Computed values

## Sr2MgH6 (P-3m1), -1% uniaxial strain along [11-20]
r2SCAN meta-GGA results
remark: doubtful
directional harmonic mean hole mass ⟨1/m_h*⟩⁻¹: 0.883 m_0

## PbCdLi2O4 (Cmmm)
DFT (PBEsol) results
atomic volume: 11 Å3/atom

## SnLa2SrO6 (R-3)
HSE06 hybrid DFT results
theoretical smallest valence-to-conduction band gap at the same k-point: 5.891 eV
Hill-averaged shear modulus G_H: 51.16 GPa
Young's modulus E in the Hill approximation: 130.8 GPa
elastic modulus C11: 210.6 GPa
elastic modulus C12: 90.68 GPa
elastic modulus C13: 39.26 GPa

## BiTi7 (I4/mmm), +3% biaxial strain parallel to (110)
rVV10 results
remark: doubtful: the average over energy may be far from the value at the Fermi level itself, and can even change the other way
electronic DOS in a window of about ±0.2 eV centered on the Fermi energy: 1.396 states/eV per atom

## rock-salt cobalt(II) oxide (Fm-3m), -1.6% biaxial strain parallel to (110)
DFT-LDA results
remark: not the ground state
net spin moment: 1.2 μB/atom

## MgZn2O3 (P3m1)
GW (G0W0@r2SCAN) results
theoretical smallest valence-to-conduction band gap at the same k-point: 3.094 eV
lab value: MgZn2O3 (alloy, P63mc): band gap 3.99 eV (film, optical transmission)

## Sc3Y2Al2N7 (R3m)
HSE06 hybrid DFT results
theoretical energy gap: 1.1 eV

## AuPtTaMg (P4mm)
DFT-LDA results
remark: doubtful: it includes the strain energy of another functional's geometry
enthalpy of formation: -0.5 eV/atom

## SnCdSeTe (I-4m2)
r2SCAN meta-GGA results
remark: doubtful: it includes the strain energy of another functional's geometry
enthalpy of formation: -0.4 eV/atom

## ReUB3 (P63/mmc), +1.2% biaxial strain parallel to (0001)
mBEEF results
atomic volume: 11 Å3/atom
lab value: unstrained ReUB3 (P63/mmc): volume 11.40 Å³/atom (diffraction)

## SnCuO2 (C2/m), -4.5% biaxial strain parallel to (010)
HSE12 results
theoretical energy gap: 2.4 eV

## Hg6TeS3Se2, ultrathin sheet, biaxial in-plane strain ε = +0.8%
DFT-LDA results
theoretical energy gap: 0.4 eV

## Ru2IrCo3Ni2 (Pmmm)
PET-OMat-S (machine-learned potential) results
remark: without LO-TO splitting
highest optical phonon frequency at Γ: 245 cm-1

## WHf4C2N3 (I4mm)
AM05 results
theoretical energy gap: 0.0 eV

## PdCoFeV (Pmmm)
r2SCAN meta-GGA results
remark: doubtful
atomic volume: 13 Å3/atom

## Sn2HfS4Se2 (P-3m1)
rev-vdW-DF2 results
median of the energy distribution of optical transitions: 4.128 eV
directional harmonic mean hole mass ⟨1/m_h*⟩⁻¹: 0.434 m_0

## Al5Ru6Si (Cmmm)
r2SCAN meta-GGA results
θ_D from elastic constants: 546.5 K

## Ru2CeAs2 (I4/mmm), +2% biaxial (001) strain at constant perpendicular cell length
PBEsol+SOC results
electronic DOS in a window of about ±0.2 eV centered on the Fermi energy: 1.458 states/eV per atom
maximum local spin moment: 0.547 μ_B
maximum absolute m_orb over all atomic sites: 0.480 μ_B

## CoPd2Sc (P4/mmm)
MACE-MPA-0 (machine-learned potential) results
Hill-averaged shear modulus G_H: 61.73 GPa
Young's modulus E in the Hill approximation: 161.1 GPa
elastic modulus C11: 191.9 GPa
elastic modulus C12: 108.3 GPa
elastic modulus C13: 109.5 GPa
elastic modulus C33: 198.3 GPa

## Al3PtCoPdHf3 (P-6)
PET-OMat-S (machine-learned potential) results
lowest optical phonon frequency at Γ (imaginary shown as negative): 91.83 cm-1

## Cu2HfTe3 (P21/m)
DFT-LDA results
remark: doubtful: it includes the strain energy of another functional's geometry
enthalpy of formation: -0.4 eV/atom

## Fe3CrNb2 (P63/mmc), +2.4% [0001] uniaxial strain, lateral dimensions fixed
PET-OMat-S (machine-learned potential) results
strain energy per atom: 5.065 meV per atom
σ (uniaxial, tension positive): 4.864 GPa

## MgSnF6 (P4/mmm), P4/mmm order with 33% unlike pairs
TASK results
theoretical energy gap: 0.7 eV

## Hg6Mg2S5Se3 (P3m1), +2.4% biaxial strain parallel to (11-20)
r2SCAN meta-GGA results
strain energy per atom: 6.653 meV per atom
mean in-plane stress σ_∥ (positive = tensile): 1.754 GPa

## Al4Cu3Co (Cmmm)
MACE-MPA-0 (machine-learned potential) results
atomic volume: 13 Å3/atom

## ZrAg2MgSe4 (I-4), keeping the MgAg2TiSe4 lattice
HSE12s results
theoretical smallest valence-to-conduction band gap at the same k-point: 3.127 eV
directional harmonic mean hole mass ⟨1/m_h*⟩⁻¹: 1.036 m_0
Hill-averaged shear modulus G_H: 8.17 GPa
Young's modulus E in the Hill approximation: 23.42 GPa
elastic modulus C11: 68.39 GPa
elastic modulus C12: 54.54 GPa

## Sn2IrCd (Cmcm)
PET-OMat-S (machine-learned potential) results
bulk modulus B_0: 90 GPa

## V2ZrHfSe8 (P2/m), external pressure of 3 GPa
rev-vdW-DF2 results
maximum first-shell Hf–neighbour separation r_max: 2.633 Å
relative change in volume ΔV/V_0: -6.600 %

## K2Fe2AlGaH12 (C2), -1.5% biaxial strain in the (001) plane
DFT (PBEsol) results
effective mass of electrons: 1.33 m_0

## Mg2Na2AsP (P-4m2), keeping the Na2Cd2AsP lattice
vdW-DF-C09 results
effective mass of electrons: 0.11 m_0

## MgZnSe2 (I-42d)
PBEsol0 results
atomic volume: 24 Å3/atom

## Cu2Co2Nb3 (I4/mmm), external pressure of 3 GPa
r2SCAN meta-GGA results
remark: doubtful: two programs disagree under PBEsol
net spin moment: 0.3 μB/atom